Computed values

Pt5Ag3 [Amm2], +1% biaxial strain in the (001) plane, other dimensions held by DFT (r2SCAN) -> calculated electronic band gap 0.0 eV
trigonal Sc3As2Se [P-3m1, no. 164] by DFT-PBEsol -> electronic density of states near the Fermi level (within about 0.2 eV) 0.286 states/eV per atom, Hill-averaged shear modulus G_H 58.71 GPa, E_Hill 144.7 GPa, elastic stiffness constant C11 164.6 GPa, elastic stiffness constant C12 46.63 GPa, elastic stiffness constant C13 60.44 GPa
rhombohedral CsFeF6 [R-3m, no. 166] by SevenNet-0 (machine-learned potential) -> Hill-averaged shear modulus G_H 2.42 GPa, E_Hill 6.69 GPa, elastic stiffness constant C11 13.20 GPa, elastic stiffness constant C12 8.85 GPa, elastic stiffness constant C13 3.62 GPa, elastic stiffness constant C33 30.23 GPa
tetragonal VCr7 [I4/mmm, no. 139], at 6 gigapascals by r2SCAN+SOC -> electronic density of states near the Fermi level (within about 0.2 eV) 0.532 states/eV per atom
rhombohedral Na4HgP2 [R-3m, no. 166], +1.5% uniaxial deformation along [0001] by DFT (r2SCAN) -> average volume per atom 26 Å³/atom [expt.: unstrained Na4HgP2 (R-3m): volume 26.32 Å³/atom (diffraction)]
monoclinic ordered InSe0.5S0.5 [Cm, no. 8] by rev-vdW-DF2 -> effective mass of electrons 0.25 m_0
LiBa2Fe2N3 [C2/c] by DFT-PBEsol -> electronic density of states near the Fermi level (within about 0.4 eV) 0.479 states/eV per atom, maximum spin magnetic moment on a single atom 1.745 Bohr magnetons
hexagonal Nb5Ta [P-62m, no. 189] by r2SCAN-L -> average volume per atom 19 Å³/atom
In5Ga3Bi8 [C2/m] by DFT (r2SCAN) -> average volume per atom 29 Å³/atom
orthorhombic InGa2BP4 [Amm2, no. 38] by hybrid DFT (HSE06) -> average volume per atom 19 Å³/atom
Pt2CoNiAl4 [P4mm] by hybrid DFT (HSE06) -> heat of formation -0.8 eV atom⁻¹
orthorhombic NiPdPb2O8 [Imm2, no. 44] by hybrid DFT (HSE06) (remark: doubtful) -> calculated electronic band gap 1.0 eV
C4H7I2NTe2 [Cc] by WC (remark: doubtful) -> effective mass of electrons 2.00 m_0
tetragonal YCo2Ge2 [I4/mmm, no. 139] by PET-OMat-S (machine-learned potential) -> average volume per atom 16 Å³/atom
monoclinic TiVPtS6 [Cm, no. 8], -1% (010) biaxial strain by r2SCAN+D3(BJ) -> magnetic moment per atom 0.1 μ_B/atom
monoclinic Ca2Mg2AgAu3Zn2 [C2, no. 5] by v2-sregTM -> electronic density of states near the Fermi level (within about 0.2 eV) 0.412 states/eV per atom
trigonal Nb2WSi3C6 [P3m1, no. 156] by DFT (LDA) (remark: doubtful: it includes the strain energy of another functional's geometry) -> heat of formation 0.2 eV atom⁻¹
tetragonal Zr2WC2 [P4/mbm, no. 127] by PET-MAD-S 1.6 (machine-learned potential) -> softest optical mode frequency at q = 0 (negative if unstable) 109.5 1/cm
tetragonal Ti4TaGe5 [P4/mmm, no. 123] by DFT (r2SCAN) -> average volume per atom 16 Å³/atom
monoclinic Ca2Fe2Pb2C [C2/m, no. 12] by DFT-PBEsol -> average volume per atom 20 Å³/atom
IrMn [P4/mmm], +1.5% biaxial strain in the (001) plane, other dimensions held by DFT (r2SCAN) -> electronic density of states near the Fermi level (within about 0.4 eV) 1.123 states/eV per atom, maximum spin magnetic moment on a single atom 3.615 Bohr magnetons, m_L (most magnetic element) 0.071 Bohr magnetons, strain energy 7.483 meV atom⁻¹, mean biaxial stress (tension positive) 5.415 GPa
tetragonal LiGaS2 [P-4m2, no. 115] by PET-OMat-S (machine-learned potential) -> average volume per atom 20 Å³/atom [expt.: LiGaS2 (Pna21): volume 20.01 Å³/atom (diffraction)]
monoclinic Ti3N2O [C2/m, no. 12], at the lattice parameters of Ti3C2O by HSE12s -> electronic density of states near the Fermi level (within about 0.4 eV) 0.354 states/eV per atom
ScInPbCl6 [P312], on the lattice of ScInPbBr6 by DFT-PBEsol -> effective mass of electrons 2.91 m_0